formula, symmetry, theory, remark, result, experimental value
hexagonal Pb3S2Se, P63/mmc, LDA, -, electron effective mass 0.25 electron masses, -
triclinic RbNbI5Cl, P1, PBEsol, -, lattice constant a 6.761 Å; lattice constant b 6.912 Å; lattice constant c 6.950 Å; density 4.664 g/cm³; mean distance to the nearest neighbour 2.764 Å, -
monoclinic Cs2SnIClBr2, Pm, RS-DDH, -, calculated smallest direct gap 2.370 eV, -
C16H4Cl4N4, P-1, r²SCAN+D3(BJ)-ATM, doubtful, electron effective mass 5.38 electron masses, -
B-Ta2O5, C2/c, LDA, -, calculated band gap 2.98 eV, "Ta2O5 (Amm2): band gap 4.0 eV (powder, diffuse reflectance)"
NaTi2Cl6, P-31m, SCAN, doubtful: it includes the strain energy of another functional's geometry, formation energy -1.94 eV per atom, -
trigonal Sr2SeI2, P-3m1, PET-OMat-S+D3(BJ) (machine-learned potential), -, volume 38.0 Å³ per atom, -
trigonal ordered MoS0.5Se0.5Te, P3m1, LDA, doubtful: the gap is so narrow that the bands may be crossed or inverted, calculated smallest direct gap 0.462 eV, -